formula, symmetry, system, functional, remark, result, observed
trigonal titanium niobium carbide Ti3Nb3C4, "P-3m1, trigonal", -, DFT (PBEsol), -, density of states within about 0.2 eV of the Fermi energy 0.431 states/eV per atom, -
stannite-type copper manganese tin sulfide, -, -, RPBE, -, density of states within about 0.2 eV of the Fermi energy 0.130 states/eV per atom; electron spin polarization in an energy window around E_F 19.06 %; highest spin moment of any atom 3.957 μB, "ordered moment 4.28 μB (for Mn, at 2 K, by neutron diffraction, on a single crystal)"
half-Heusler BiDyPt, -, -, LDA+U, -, density of states within about 0.2 eV of the Fermi energy 2.500 states/eV per atom; avg. Fermi velocity v_F 0.425 10⁵ m/s; electron spin polarization in an energy window around E_F -95.68 %; highest spin moment of any atom 4.837 μB, -
hexagonal HfAgSn intermetallic, "P-62m, hexagonal", -, DFT (PBEsol), -, density of states within about 0.2 eV of the Fermi energy 0.765 states/eV per atom; isotropic shear modulus μ (Hill approximation) 33.70 GPa; Young's modulus E in the Hill approximation 92.22 GPa; C11 151.5 GPa; C12 91.01 GPa; C13 108.2 GPa, -
rhombohedral CoPd intermetallic, "R-3m, rhombohedral", -, optB88-vdW, -, density of states within about 0.2 eV of the Fermi energy 1.159 states/eV per atom; avg. Fermi velocity v_F 3.368 10⁵ m/s; electron spin polarization in an energy window around E_F -77.07 %; highest spin moment of any atom 1.851 μB, "CoPd (phase not stated): ordered moment 1.97 μB (for Co, neutron diffraction)"
rhombohedral hafnium aluminum carbide HfAlC2, "R-3m, rhombohedral", "biaxial ε_∥ = +1%, (0001) plane", DFT (PBE), -, density of states within about 0.2 eV of the Fermi energy 0.532 states/eV per atom; avg. Fermi velocity v_F 4.555 10⁵ m/s; E_strained − E_unstrained 2.725 meV/atom; mean biaxial stress (tension positive) 3.976 GPa, -
hexagonal FNbP, "P-6m2, hexagonal", -, LDA (VWN), doubtful, density of states within about 0.2 eV of the Fermi energy 0.436 states/eV per atom, -
B27 iron monoboride, -, "biaxial ε_∥ = +2%, (001) plane", revPBE, -, density of states within about 0.2 eV of the Fermi energy 0.796 states/eV per atom; electron spin polarization in an energy window around E_F -58.17 %; highest spin moment of any atom 1.305 μB, "unstrained FeB (Pnma): ordered moment 1.1 μB (for Fe, 4 K, magnetisation)"
HfWC, P3m1, -, revPBE, -, density of states within about 0.2 eV of the Fermi energy 0.319 states/eV per atom; avg. Fermi velocity v_F 2.225 10⁵ m/s, -
AuPd, P4/mmm, on the lattice of AuCu, MS2, -, density of states within about 0.2 eV of the Fermi energy 0.765 states/eV per atom, -
B2 CoFe, -, -, DFT (r2SCAN), -, density of states within about 0.2 eV of the Fermi energy 0.377 states/eV per atom; avg. Fermi velocity v_F 6.255 10⁵ m/s; electron spin polarization in an energy window around E_F -32.29 %; highest spin moment of any atom 2.992 μB, "ordered moment 3.05 μB (ordered CsCl type, for Fe, approximate)"
orthorhombic TaVW2 intermetallic, "Pmmm, orthorhombic", -, DFT (PBEsol), -, density of states within about 0.2 eV of the Fermi energy 0.882 states/eV per atom; avg. Fermi velocity v_F 5.085 10⁵ m/s; isotropic shear modulus μ (Hill approximation) 83.63 GPa; Young's modulus E in the Hill approximation 227.2 GPa; Poisson's ratio (Hill) 0.359; polycrystalline P-wave velocity 4.860 km/s, -
tetragonal tin germanide SnGe, "I-4m2, tetragonal", pressurized to 6 GPa, PBEsol+SOC, -, density of states within about 0.2 eV of the Fermi energy 0.391 states/eV per atom; avg. Fermi velocity v_F 13.19 10⁵ m/s, -
hexagonal FeTe, P63/mmc, +0.5% uniaxial strain along [0001], DFT (PBEsol), -, density of states within about 0.2 eV of the Fermi energy 0.844 states/eV per atom; avg. Fermi velocity v_F 3.464 10⁵ m/s; electron spin polarization in an energy window around E_F -9.46 %; highest spin moment of any atom 1.501 μB; E_strained − E_unstrained 0.261 meV/atom; stress along the uniaxial loading direction (positive for tension) 0.896 GPa, "unstrained FeTe (P4/nmm): ordered moment 2.3 μB (for Fe, approximate)"
hexagonal beryllium hafnium aluminum antimonide Be2Hf2AlSb, "P-6m2, hexagonal", -, TPSS, -, density of states within about 0.2 eV of the Fermi energy 0.158 states/eV per atom, -
tetragonal cadmium tin sulfide CdSn3S4, "P4mm, tetragonal", -, DFT (LDA), doubtful, density of states within about 0.2 eV of the Fermi energy 0.195 states/eV per atom, -
tetragonal MnFeNi6 intermetallic, "P4/mmm, tetragonal", -, DFT (r2SCAN), -, density of states within about 0.2 eV of the Fermi energy 0.459 states/eV per atom; electron spin polarization in an energy window around E_F -39.54 %; highest spin moment of any atom 3.672 μB, -
monoclinic NbTaAl6 intermetallic, "C2/m, monoclinic", "biaxial ε_∥ = -2%, (001) plane", DFT (PBE), -, density of states within about 0.2 eV of the Fermi energy 0.138 states/eV per atom; E_strained − E_unstrained 11.78 meV/atom; mean biaxial stress (tension positive) -5.995 GPa, -
orthorhombic hafnium zirconium selenide Hf2ZrSe6, "Immm, orthorhombic", -, DFT (PBEsol), -, density of states within about 0.2 eV of the Fermi energy 0.352 states/eV per atom, -
tetragonal CHfMoN, "I-4m2, tetragonal", -, DFT (PBEsol), -, density of states within about 0.2 eV of the Fermi energy 0.561 states/eV per atom, -
CoNiGeSi, Pm, -, DFT (PBEsol), -, density of states within about 0.2 eV of the Fermi energy 0.339 states/eV per atom, -
trigonal GaGe2SbTe5, "P3m1, trigonal", "biaxial ε_∥ = -4.5%, (0001) plane", DFT (LDA), doubtful, density of states within about 0.2 eV of the Fermi energy 0.380 states/eV per atom, -
TiTaRuCu, P4mm, -, DFT (PBE), -, "density of states within about 0.2 eV of the Fermi energy 0.580 states/eV per atom; avg. Fermi velocity v_F 2.773 10⁵ m/s; direction-averaged Drude plasma frequency 3.344 eV; bare in-plane plasma frequency ω_p,ab 3.655 eV; c-axis Drude plasma frequency 2.612 eV; directionally averaged resistivity–mean free path product 20.01 10⁻¹⁶ Ω m²", -
hexagonal NiPd intermetallic, "P-6m2, hexagonal", -, PBE+D2, -, density of states within about 0.2 eV of the Fermi energy 1.931 states/eV per atom; electron spin polarization in an energy window around E_F -83.50 %; highest spin moment of any atom 0.814 μB, -